{"compound": "zinc-blende CdO", "system": "(110) slab, 5.4 Å film", "method": "HSE06+D3(BJ)", "theoretical band gap [eV]": 1.92, "experimental value": "bulk CdO (Fm-3m): band gap 0.8 eV"}
{"compound": "monoclinic ordered SnSe₀.₈₇₅S₀.₁₂₅", "space_group": "Cm", "method": "HSE06", "theoretical band gap [eV]": 1.04}
{"compound": "MnTe₂ (manganese telluride)", "system": "slab cut parallel to the (001) plane, about 8 Å thick, with Ti for the outermost Mn", "method": "r2SCAN", "theoretical band gap [eV]": 0.00}
{"compound": "PbSiAsSb", "space_group": "R3m", "system": "sheet, 1 layer", "method": "PBE", "theoretical band gap [eV]": 0.53}
{"compound": "tetragonal intermetallic LiIn₂Ag", "space_group": "P4/mmm", "method": "r2SCAN", "theoretical band gap [eV]": 0.00}
{"compound": "monoclinic Ge₂Sb₄SeTe₇", "space_group": "Cm", "method": "rev-vdW-DF2", "theoretical band gap [eV]": 0.25}
{"compound": "trigonal ScCuTe₂ (scandium copper telluride)", "space_group": "P3m1", "system": "(11-20) slab, 8.5 Å film", "method": "HSE03", "theoretical band gap [eV]": 1.60}
{"compound": "monoclinic In₂GaAl₂P₂As₃", "space_group": "Pm", "method": "PBE0", "theoretical band gap [eV]": 2.38}
{"compound": "cubic ordered Si₀.₃₇₅Ge₀.₆₂₅", "space_group": "P-43m", "method": "LDA", "theoretical band gap [eV]": 0.47}
{"compound": "monoclinic intermetallic TiW₄", "space_group": "C2/m", "method": "PW91", "theoretical band gap [eV]": 0.00}
{"compound": "orthorhombic intermetallic Co₃Cu₃Sn₂", "space_group": "Pmm2", "method": "rSCAN", "theoretical band gap [eV]": 0.00}
{"compound": "CuPt-ordered In₀.₅Ga₀.₅As", "method": "PBE+D3(BJ)", "theoretical band gap [eV]": 0.00, "experimental value": "In0.5Ga0.5As (alloy, F-43m): band gap 0.81 eV"}
{"compound": "trigonal LaYO₃ (lanthanum yttrium oxide)", "space_group": "P3m1", "method": "HSE06@PBE", "theoretical band gap [eV]": 5.93}
{"compound": "Li5CdAg6Sn4", "space_group": "Fmm2", "method": "PBE", "theoretical band gap [eV]": 0.00}
{"compound": "ZrBeSi", "space_group": "P63/mmc", "system": "(11-20) surface, 3.7 Å film", "method": "HSE06", "remark": "doubtful: the step to a band edge, which was taken from another method's bands, may not hold here", "theoretical band gap [eV]": 0.00}
{"compound": "monoclinic ordered Si₀.₅Ge₀.₅O₂", "space_group": "P2₁", "system": "(100) slab, 13.0 Å film", "method": "r2SCAN", "theoretical band gap [eV]": 2.03}
{"compound": "monoclinic BiSbSTe₂", "space_group": "Cm", "method": "HSE06", "theoretical band gap [eV]": 0.90}
{"compound": "zinc-blende AlP", "method": "PBE0@PBE", "theoretical band gap [eV]": 2.91, "experimental value": "band gap 2.4 eV (cubic, 298 K)"}
{"compound": "Ca6SiGeO2", "space_group": "Imm2", "method": "HSEsol", "theoretical band gap [eV]": 0.61, "experimental value": "Ca6SiGeO2 (alloy, Pnma): band gap 0.84 eV (diffuse reflectance)"}
{"compound": "MgZn4SSe4", "space_group": "R3m", "system": "(11-20) surface, 8.0 Å film", "method": "r2SCAN", "theoretical band gap [eV]": 2.71}
{"compound": "zinc-blende BeS", "method": "GW (G0W0 from PBE)", "theoretical band gap [eV]": 4.39, "experimental value": "band gap 5.5 eV"}
{"compound": "trigonal ordered Mg₀.₅Zn₀.₅Se", "space_group": "P3m1", "system": "(11-20) slab, 4.1 Å film", "method": "PBE0@PBE", "theoretical band gap [eV]": 4.61}
{"compound": "monoclinic As₂Te₃", "space_group": "C2/m", "system": "ultrathin sheet, 2 layers", "method": "HSE06@PBE", "theoretical band gap [eV]": 0.97, "experimental value": "bulk As2Te3 (monoclinic, C2/m): band gap 1.0 eV (0 K)"}
{"compound": "Mg3ZnO4", "space_group": "Pm-3m", "method": "r2SCAN", "theoretical band gap [eV]": 3.05}
{"compound": "tetragonal Ba₂CaPbZr₄O₁₂", "space_group": "I4/mmm", "method": "HSE06", "theoretical band gap [eV]": 4.98}
{"compound": "tetragonal GaNO₄", "space_group": "I-4", "method": "LDA", "theoretical band gap [eV]": 4.22}
{"compound": "trigonal Ge₂Si", "space_group": "P3m1", "method": "HSE06@PBE", "theoretical band gap [eV]": 1.07}
{"compound": "KMnS2", "space_group": "C2/c", "system": "(001) surface, 9.7 Å film", "method": "revPBE", "theoretical band gap [eV]": 0.00}
{"compound": "α-Zr", "space_group": "P63/mmc", "system": "(0001) surface, 12.8 Å film", "method": "LDA", "theoretical band gap [eV]": 0.00, "experimental value": "bulk Zr (hexagonal, P63/mmc): band gap 0 eV (a metal, no gap)"}
{"compound": "rhombohedral Pt₃SeS₅", "space_group": "R3", "system": "ultrathin sheet, 2 layers", "method": "HSE06", "theoretical band gap [eV]": 1.33}
{"compound": "monoclinic InGaO₃", "space_group": "C2/m", "method": "r2SCAN", "theoretical band gap [eV]": 2.31, "experimental value": "band gap 3.3 eV (β-Ga2O3 type, approximate)"}
{"compound": "MoTe₂ (molybdenum telluride)", "system": "ultrathin sheet", "method": "HSE06", "theoretical band gap [eV]": 1.53}